DFT results

DFT (r2SCAN) gives BaPdSc2O6 [I4/mmm, #139] an atomic volume of 14.8 Å^3/atom.
r2SCAN+rVV10 gives AgBi2SbO6 [P-1, #2] an atomic volume of 14.4 Å^3/atom.
r2SCAN+rVV10 gives Cu4SnTe4 [R3m, #160] an atomic volume of 25.3 Å^3/atom.
r2SCAN+U predicts that NiSiO4 [P-1, #2] has an atomic volume of 11.5 Å^3/atom.
r2SCAN+U gives Sr2CuSbO6 [Fm-3m, #225] an atomic volume of 12.2 Å^3/atom.
r2SCAN+U+rVV10 gives CrRuSbO7 [Pc, #7] an atomic volume of 10.6 Å^3/atom.
HSE06+D3 gives GaTe2O4F3 [C2/c] an atomic volume of 14.6 Å^3/atom.
r2SCAN+rVV10 gives GaNbTe3 [C2/m, #12] an atomic volume of 28.7 Å^3/atom.
Experiment gives Cr2O3 (R-3c) a volume of 9.65 Å³/atom (diffraction). r2SCAN+U gives Cr2O3 (chromia) [R32, #155] an atomic volume of 9.7 Å^3/atom.
DFT (r2SCAN) predicts that LiRhSn [P63/mmc, #194] has an atomic volume of 16.4 Å^3/atom.
r2SCAN+rVV10 predicts that Re2RuZn2P3 [Cm, #8] has an atomic volume of 14.4 Å^3/atom.
DFT (r2SCAN) predicts that Nb4C3N [R-3m, #166] has an atomic volume of 11.2 Å^3/atom.